YAgTiS4 (Imma, #74) by GW (G0W0@r²SCAN) => calculated Eg (direct) 0.905 eV
Cs2KInBr3Cl (Pm, #6) by HLE16 => mean high-frequency relative permittivity 2.415, polarization-averaged long-wavelength refractive index 1.554
YCuSnSe2S (Cc, #9) by HSE => calculated energy band gap 1.99 eV
SrCaRh2Ge2 (P4mm) by GGA-PBEsol => enthalpy of formation -0.75 eV per atom
Al4As3Bi (P-43m, #215) by r²SCAN (remark: without LO-TO splitting) => highest optical phonon frequency at Γ 387 1/cm
LuTaN2 (P6_3/mmc, #194) by PET-MAD-S 1.6 (machine-learned potential) => single-crystal elastic constant C44 176.9 GPa, Poisson's ratio from the Hill-averaged bulk and shear moduli 0.214, polycrystalline longitudinal sound velocity 5.880 km s⁻¹, S-wave velocity of the polycrystalline material 3.548 km s⁻¹, θD from elastic constants 516.0 K
β′-MoO3 (P2_1/c, #14) by GGA-PBEsol => volume per atom 13.6 Å³ per atom [expt.: volume = 13.34 Å³/atom (diffraction)]
Cd2ScIn3O8 (R-3m, #166) by CAM-B3LYP => calculated energy band gap 5.96 eV
C2H3AuClN (P2_1/m, #11) by BEEF-vdW (remark: doubtful: it relaxed to a cell whose proportions differ from the given one's by over 8%) => enthalpy of formation -0.12 eV per atom
Ba3CaS4 (P4/mmm, #123) by mTASK (remark: doubtful) => hole conductivity effective mass (directional harmonic mean) 0.752 m₀
Zn4SSeTe2 (I-42m, #121) by HSE => volume per atom 25.1 Å³ per atom
zincblende MgSe, +1.2% biaxial strain parallel to (111) by MVS => calculated energy band gap 3.87 eV [expt.: unstrained MgSe (zincblende, F-43m): band gap = 4.0 eV]
Cd2HgSe2Te (Cm, #8) by r²SCAN => volume per atom 31.1 Å³ per atom
CdIr2Sn2 (P-3m1, #164), +1% biaxial strain parallel to (0001) by r²SCAN => strain component in the direction normal to (0001) -0.936 %
BaAgGa3 (I-4m2) by AM05 => electronic density of states near the Fermi level (within about 0.2 eV) 0.445 states/eV per atom
Cd6ZnSe3Te4 (R3m, #160) by GGA-PBEsol (remark: without LO-TO splitting) => highest optical phonon frequency at Γ 216 1/cm
MgZnAl (Cmcm) by r²SCAN => enthalpy of formation -0.02 eV per atom
AuNiS2 (R-3m) by GGA-PBEsol => electronic density of states near the Fermi level (within about 0.2 eV) 0.629 states/eV per atom, mean carrier speed at the Fermi energy 3.766 10⁵ m/s, Voigt–Reuss–Hill shear modulus 32.71 GPa, Young's modulus (Voigt–Reuss–Hill average) 89.17 GPa, single-crystal elastic constant C11 131.6 GPa, single-crystal elastic constant C12 60.26 GPa
AlNbO4 (P2_1/c, #14) by HSE => calculated Eg (direct) 3.244 eV
Er2BiTe (R-3m) by GGA-PBEsol => enthalpy of formation -1.29 eV per atom
BaS3 (Aea2, #41) by SOGGA => enthalpy of formation -1.09 eV per atom
Ag2TiSe3 (Imm2, #44) by MS2 => volume per atom 25.5 Å³ per atom
Mg4ZnO5 (I4/m), +0.5% biaxial strain in the (100) plane by GGA-PBEsol => volume per atom 9.5 Å³ per atom
MgCu2SnSeTe3 (Cm, #8) by PBEsol+D3(BJ) (remark: doubtful: the gap is so narrow that the bands may be crossed or inverted) => calculated energy band gap 0.02 eV
Al3BP4 (P-4m2, #115) by MS0 => volume per atom 18.2 Å³ per atom
MoV2C2 (R-3m, #166) by HSE => electronic density of states near the Fermi level (within about 0.2 eV) 0.533 states/eV per atom
Ti2ZnIn (P4/mmm, #123) by DFT-LDA => electronic density of states near the Fermi level (within about 0.2 eV) 0.966 states/eV per atom, mean carrier speed at the Fermi energy 3.260 10⁵ m/s
Ba4Se3Te (I4/mmm, #139), +1% [110] uniaxial strain, lateral dimensions fixed by GGA-PBEsol => lowest zone-center optical phonon frequency (negative if imaginary) 46.67 1/cm, mean high-frequency relative permittivity 5.671, polarization-averaged long-wavelength refractive index 2.381
LaNiCuZn (R3m, #160), at the lattice parameters of YNiCuZn by HSE => calculated energy band gap 0.00 eV
Cu2InBS4 (I-4, #82) by r²SCAN => enthalpy of formation -0.53 eV per atom
MgO, under +3% shear between [001] and [110] by B1WC => calculated energy band gap 6.15 eV [expt.: unstrained MgO (Fm-3m): band gap = 7.7 eV (approximate)]
CaCo2SiSb (I4mm, #107), -1.2% biaxial strain parallel to (001) by HSE => electronic density of states near the Fermi level (within about 0.2 eV) 0.234 states/eV per atom, strain energy 2.914 meV atom⁻¹, avg. in-plane stress (+ = tension) -2.502 GPa